{"formula": "orthorhombic BiPbMnBa", "sg": "Imm2, #44", "xc": "r²SCAN", "calculated E_g [eV]": 0.00}
{"formula": "PtSi", "sg": "P213", "measured": "PtSi (Pnma): volume 14.79 Å³/atom (diffraction)", "xc": "MACE-MPA-0 (machine-learned potential)", "V/N [Å³/atom]": 14.8}
{"formula": "monoclinic Zn3SSeTe", "sg": "Cm, #8", "case": "uniaxial strain ∥ [010]: -1.6%", "xc": "MACE-MPA-0 (machine-learned potential)", "V/N [Å³/atom]": 24.1}
{"formula": "trigonal Cu2Co", "sg": "P-3m1, #164", "xc": "r²SCAN", "DOS near E_F (about ±0.2 eV) [states/eV per atom]": 0.546, "mean carrier speed at the Fermi energy [10⁵ m/s]": 5.281, "degree of spin polarisation around E_F [%]": -50.49, "maximum atom-resolved spin moment [μ_B]": 1.849}
{"formula": "monoclinic MoTaHfC3", "sg": "C2/c, #15", "case": "uniaxial strain ∥ [010]: -1%", "xc": "PET-MAD-S 1.6 (machine-learned potential)", "E_strain [meV per atom]": 1.026, "tension-positive uniaxial stress [GPa]": -2.988}
{"formula": "HfMoSe5", "sg": "Pm", "case": "at 2.5 GPa", "xc": "TPSS", "DOS near E_F (about ±0.4 eV) [states/eV per atom]": 0.405}
{"formula": "cubic ZrSrO3", "xc": "GW (G0W0@PBE)", "calculated direct band gap [eV]": 5.273}
{"formula": "tetragonal GaInP2", "sg": "P-4m2, #115", "xc": "PBEsol", "V/N [Å³/atom]": 22.6}
{"formula": "orthorhombic ReW2TaSe8", "sg": "Pmm2, #25", "case": "uniaxial strain ∥ [001]: -0.8%", "xc": "PBE", "DOS near E_F (about ±0.4 eV) [states/eV per atom]": 0.367}
{"formula": "rhombohedral Hg4CdS5", "sg": "R3m, #160", "case": "under biaxial strain of -0.8% in the (0001) plane", "xc": "SevenNet-l3i5 (machine-learned potential)", "V/N [Å³/atom]": 26.7}
{"formula": "Ta2WCo9", "sg": "P-3m1", "xc": "PBE", "DOS near E_F (about ±0.4 eV) [states/eV per atom]": 0.982}
{"formula": "trigonal HfSiGe2", "sg": "P3m1, #156", "xc": "PBE", "enthalpy of formation [eV/atom]": 0.29}
{"formula": "low quartz (SiO2)", "case": "at 5 GPa", "xc": "Vashishta (force field)", "minimum optical phonon frequency ω_min at the Γ point (imaginary modes negative) [cm-1]": 131.3}
{"formula": "Ge3C", "sg": "P3m1", "xc": "PBEsol", "a-axis lattice constant [angstrom]": 3.604, "length of lattice vector c [angstrom]": 12.07, "calculated density [g/cc]": 5.623, "mean distance to the closest neighbouring atom [angstrom]": 2.137, "minimum first-shell distance around C [angstrom]": 1.983, "maximum first-shell bond length around carbon [angstrom]": 2.160}
{"formula": "rhombohedral Ti2Ta3C3Si2", "sg": "R3m, #160", "xc": "r²SCAN", "calculated E_g [eV]": 0.00}
{"formula": "LaScTiBiO6", "sg": "Pm", "case": "at 6 GPa", "xc": "PBE", "remark": "doubtful", "DOS near E_F (about ±0.2 eV) [states/eV per atom]": 0.043}